Computed values

With r²SCAN, we obtain for half-Heusler AlLiSi ((110) biaxial strain, ε = +2%) (remark: without LO-TO splitting) a top zone-centre optical mode of 370 cm-1.

With GGA-PBEsol, we obtain for NaCl-type barium sulphide (3 GPa) a directionally averaged lattice thermal conductivity κ$_{L}$ at 300 K of 9.908 W m⁻¹ K⁻¹ and an orientation-averaged phonon thermal conductivity at 300 K for isotopically pure material of 10.01 W m⁻¹ K⁻¹.

Calculations on antifluorite dipotassium telluride with r²SCAN yield a cell volume per atom of 45.7 Å3/atom. Experimentally, K2Te (Fm-3m) has a volume of 45.15 Å³/atom (diffraction).

Calculations on titanium mononitride (TiN) [No. 225] (lattice fixed to that of TiC) with r²SCAN yield an intrinsic resistivity at 300 K of 26.0 μΩ cm. When unstrained TiN (face-centred cubic, Fm-3m) is measured, the resistivity is 21.7 μΩ cm.

With GGA-PBE, we obtain for calcite-type gallium orthoborate a calculated direct gap E$_{g}$,dir of 4.173 eV.

Calculations on VRuN$_{2}$ [No. 187] with MACE-MPA-0 (machine-learned potential) (remark: without LO-TO splitting) yield a top zone-centre optical mode of 506 cm-1.

Calculations on Al2Ge [I4/mcm] (on the lattice of Hf2Ge) with GGA-PBEsol yield a DOS within ~0.2 eV of E$_{F}$ of 0.421 states/eV per atom, a Drude plasma energy ħω_p averaged over directions of 9.568 eV, an in-plane Drude plasma frequency of 8.840 eV, a c-axis Drude plasma frequency of 10.88 eV, a (ρλ)_avg over directions of 7.165 10⁻¹⁶ Ω m² and a bulk resistivity × MFP, basal plane of 7.971 10⁻¹⁶ Ω m².

With GGA-PBEsol, we obtain for delafossite copper scandium oxide [No. 166] an elastic modulus C$_{33}$ of 395.0 GPa, an elastic modulus C$_{44}$ of 19.57 GPa, a ν$_{H}$ of 0.357, an aggregate compressional wave velocity V$_{P}$ of 6.753 km s⁻¹, a speed of sound (shear waves, polycrystal) of 3.182 km s⁻¹ and a Debye temperature Θ$_{D}$ from the average sound velocity of 459.0 K.

With GGA-PBEsol, we obtain for InBAs$_{2}$ [No. 115] a bulk modulus of 83 GPa.

Calculations on zinc blende ZnS [No. 216] (5 GPa) with GGA-PBEsol yield a modulus of rigidity (Hill average) of 33.78 GPa, a Hill-averaged Young's modulus of 91.14 GPa, an elastic modulus C$_{11}$ of 126.7 GPa, an elastic modulus C$_{12}$ of 87.43 GPa and an elastic modulus C$_{44}$ of 48.56 GPa. Measurements on ZnS (F-43m) find a C44 of 46.1 GPa (at room temperature, on a single crystal). Measurements on ZnS (F-43m) at ambient pressure find a Young's modulus of 74.5 GPa (Cleartran grade). Measurements on ZnS (cubic, F-43m) at ambient pressure find a shear modulus of 33 GPa (polycrystal, 293 K). Measurements on ZnS (sphalerite, F-43m) at ambient pressure find a C12 of 64.6 GPa (single crystal, 298 K). Measurements on ZnS (zincblende, F-43m) at ambient pressure find a C11 of 104.6 GPa (300 K).

With DFT-LDA, we obtain for sphalerite-type cadmium(II) telluride (2 GPa) a harmonic mean of the directional hole effective masses of 0.141 m0. When CdTe (F-43m) at ambient pressure is measured, the hole mass is 0.72 mₑ (of the heavy hole).

With GW (G₀W₀@PBE), we obtain for magnesia (MgO) [No. 225] (applied [001]–[110] shear of +4.5%) a calculated bandgap energy of 6.95 eV. Experimentally, unstrained MgO (rock-salt, Fm-3m) has a band gap of 7.8 eV (approximate).

Calculations on rock salt tin monoarsenide [No. 225] with r²SCAN yield a cell volume per atom of 23.7 Å3/atom.

With GGA-PBEsol, we obtain for AlIn$_{2}$AsSb$_{2}$ [No. 119] a frequency of the lowest Γ-point optical mode (negative values denote imaginary frequencies) of 45.26 cm-1.

Calculations on Na3As-type trisodium antimonide ((0001) biaxial strain, ε = +2%) with DFT-LDA yield an electron effective mass of 0.06 m0.

With SCAN, we obtain for IrSn2 [Fm-3m] a cell volume per atom of 20.8 Å3/atom. Experimentally, it has a volume of 21.22 Å³/atom (diffraction).

Calculations on cubic antiperovskite Ca$_{3}$NSb (under uniaxial strain of +1.2% in the [001] direction) with GGA-PBEsol yield a bulk modulus of 61 GPa.

Calculations on GaB$_{2}$N$_{2}$P [No. 156] (lattice fixed to that of AlB$_{2}$N$_{2}$P) with r2SCAN+SOC yield a harmonic mean of the directional hole effective masses of 0.378 m0.

With GGA-PBEsol, we obtain for zinc(II) oxide (ZnO) [No. 216] a frequency of the highest optical mode at Γ in the computed cell of 528.4 cm-1.

Calculations on Zn$_{2}$BeS$_{3}$ [No. 156] with GGA-PBEsol (remark: without LO-TO splitting) yield a top zone-centre optical mode of 586 cm-1.

With GGA-PBEsol, we obtain for galena (PbS) [Fm-3m] a lattice constant a of 5.903 Å, a density of 7.725 g/cm^3, a ⟨d$_{NN}$⟩ of 2.952 Å and an average distance from Pb to its 6 nearest neighbors of 2.952 Å. When it is measured, a = 5.92 Å (galena) and the density is 7500 kg/m³ (cubic, 299 K).

With GGA-PBEsol, we obtain for D022 titanium trialuminide ((001) biaxial strain, ε = -0.75%) (remark: without LO-TO splitting) a top zone-centre optical mode of 361 cm-1.

With GGA-PBEsol, we obtain for Hg$_{3}$Zr [No. 221] a DOS within ~0.2 eV of E$_{F}$ of 0.830 states/eV per atom, a Fermi-surface average of v$_{F}$ of 4.022 10⁵ m/s, a modulus of rigidity (Hill average) of 32.67 GPa, a Hill-averaged Young's modulus of 88.61 GPa, an elastic modulus C$_{11}$ of 125.4 GPa and an elastic modulus C$_{12}$ of 91.34 GPa.

With GGA-PBEsol, we obtain for HgNa$_{2}$O$_{2}$ [No. 139] (7.5 GPa) a frequency of the lowest Γ-point optical mode (negative values denote imaginary frequencies) of 102.4 cm-1 and a κ$_{L}$ perpendicular to c at 300 K of 11.45 W m⁻¹ K⁻¹.

Calculations on CuBa$_{2}$O$_{2}$Br [No. 166] with GGA-PBEsol yield an E$_{f}$ of -2.14 eV/atom.

With revPBE, we obtain for niobium subcarbide (Nb$_{2}$C) [No. 164] a DOS within ~0.2 eV of E$_{F}$ of 0.446 states/eV per atom.

With PET-OMAD-S (machine-learned potential), we obtain for NbTiMo2 [Fm-3m] a modulus of rigidity (Hill average) of 35.23 GPa, a Hill-averaged Young's modulus of 99.20 GPa, an elastic modulus C$_{11}$ of 260.6 GPa, an elastic modulus C$_{12}$ of 139.1 GPa, an elastic modulus C$_{44}$ of 24.05 GPa and a ν$_{H}$ of 0.408.

Calculations on ZrNbN$_{2}$ [No. 129] with GGA-PBE yield a calculated bandgap energy of 0.00 eV.

With AM05, we obtain for wurtzite GaN [P63mc] (at 9 GPa) a cell volume per atom of 10.8 Å3/atom. Measurements on GaN (P63mc) at ambient pressure find a volume of 11.52 Å³/atom (diffraction).

Calculations on AlB2-type niobium diboride with GGA-PBE yield a bulk resistivity × MFP, basal plane of 6.051 10⁻¹⁶ Ω m² and a ρλ figure of merit for c-axis transport of 5.962 10⁻¹⁶ Ω m².

With r²SCAN, we obtain for BaMg2P2 [P-3m1] (on the lattice of BaCd2P2) a calculated bandgap energy of 1.52 eV.

With GGA-PBEsol, we obtain for C54-titanium disilicide (under uniaxial strain of +0.75% in the [010] direction) a cell volume per atom of 13.9 Å3/atom. In experiments on unstrained TiSi2 (Fddd), the volume is 14.14 Å³/atom (diffraction).